Simulation summary

ZnAl$_{4}$As$_{4}$Se(11$\bar{2}$0) surface (space group R3m), 8.0 Å thick film by sX-LDA => VBM depth below vacuum 5.96 eV
CaO$_{2}$ (space group Immm) by PET-OMat-S (machine-learned potential) => cell volume per atom 13.1 Å³ per atom
Sc$_{3}$CoCu$_{2}$(010) surface (space group Cmmm), 20.2 Å thick film by PBEsol+DMFT => largest long-lived d-shell local moment in the paramagnetic state 0.223 μB, maximum short-time (τ = 0) d-shell moment 1.446 μB, mass enhancement m*/m 1.135
Na2PbMnCl6 (space group R3), S substituting for Cl (site 1 of 2), 1 in 24 by PBEsol => total magnetization of the cell 19 μB, largest on-site spin moment 4.409 μB
orthorhombic Cu$_{2}$GeSe$_{3}$(010) surface (space group Imm2), 17.5 Å thick film by LDA (remark: doubtful: it includes the strain energy of another functional's geometry) => γ$_{surf}$ 0.44 J/m2
V$_{4}$Rh$_{5}$ (space group I4/mmm) by r2SCAN+D3(BJ) => cell volume per atom 13.3 Å³ per atom
Zr$_{4}$BN$_{2}$ (space group P2$_{1}$/m), neutral $\mathrm{V_{N}}$ center, 28-atom supercell, referenced to the pure elements by r2SCAN+D3(BJ)-ATM+SOC (remark: doubtful: it includes the strain energy of another functional's geometry) => ΔE$_{f}$ 4.42 eV
Sr2Nb2O7 (space group C2/m), (110) surface, 11.2 Å film by HSE06 => calculated minimum direct energy gap 5.696 eV; vs observed: bulk Sr2Nb2O7 (layered perovskite, Cmc21): band gap 4.0 eV
Cd$_{2}$I$_{3}$Br (space group Pm) by r2SCAN+D3(BJ) => directionally averaged hole effective mass (harmonic mean) 0.831 mₑ, excess enthalpy over a mechanical mixture of R$\bar{3}$m CdBr$_{2}$ and R$\bar{3}$m CdI$_{2}$ 7.957 meV/atom
fergusonite LaNbO$_{4}$ (space group C2/c) by DD-PBE0 => calculated largest spacing between adjacent energy levels near the Fermi level 6.250 eV, calculated occupied-unoccupied gap 6.250 eV; vs observed: band gap 4.35 eV (monoclinic fergusonite, powder, UV-vis diffuse reflectance)
TiV2Ru (space group F-43m), neutral Ti vacancy, 32-atom cell, from the pure elements by r²SCAN => ΔE$_{f}$ 3.20 eV
RbGaF$_{3}$ (space group P1), neutral $\mathrm{Cu_{i}}$ center, 30-atom supercell, referenced to the pure elements by PBEsol+D3 (remark: doubtful: it includes the strain energy of another functional's geometry) => ΔE$_{f}$ 2.65 eV
Ta$_{2}$Nb$_{5}$, (0001)-oriented film, parent-cubic {111} orientation, thickness of about 13 Å, with replacement of the outermost tantalum by titanium by r²SCAN => DOS within ~0.2 eV of E$_{F}$ 1.431 states/eV per atom
PtIn$_{5}$ (space group I4/mcm) by r2SCAN+SOC => calculated band gap 0.00 eV
Mg$_{3}$Pd$_{4}$Al$_{2}$ (space group P$\bar{3}$m1), neutral $\mathrm{Mg_{Al}}$ center, 36-atom supercell by TM => DOS within ~0.4 eV of E$_{F}$ 0.381 states/eV per atom
Hf$_{5}$In$_{3}$, (110)-oriented film, approximately 11 Å thick, {100} in cubic notation by HSE06 => calculated band gap 0.00 eV
Y$_{2}$Pt$_{3}$PdGa$_{2}$ (space group P3m1), neutral $\mathrm{V_{Pt}}$ center (next to 3 Ga, 4 Pt and 4 Y), 32-atom supercell, referenced to the pure elements by LDA (remark: doubtful: it includes the strain energy of another functional's geometry) => ΔE$_{f}$ 2.00 eV
Cd$_{2}$ZnS$_{2}$Se (space group Cmc2$_{1}$) by M08-SO => calculated band gap 4.02 eV
Rh$_{2}$Cu$_{5}$ (space group C2/c) by WC => calculated band gap 0.00 eV
BiNbO4 (space group I41/a), neutral O vacancy, 24-atom cell by r²SCAN => calculated largest spacing between adjacent energy levels near the Fermi level 1.585 eV, calculated occupied-unoccupied gap 1.585 eV; vs observed: undoped BiNbO4 (phase not stated): band gap 3.5 eV
SrTiSn$_{3}$(11$\bar{2}$0) surface (space group P6$_{3}$/mmc), 13.8 Å thick film by SevenNet-l3i5 (machine-learned potential) => γ$_{surf}$ 0.66 J/m2
CuAuSn(100) surface (space group I4/mmm), 6.1 Å thick film by HSE06 => calculated band gap 0.00 eV
La$_{5}$Co$_{2}$Ge (space group Fmmm), neutral $\mathrm{V_{La}}$ center (14-fold site), 32-atom supercell by BEEF-vdW => DOS within ~0.4 eV of E$_{F}$ 1.010 states/eV per atom
SrScAs (space group P4/nmm), (100) surface, 6.4 Å film by MS-B86bl (remark: doubtful) => E$_{vac}$ − E$_{F}$ 2.94 eV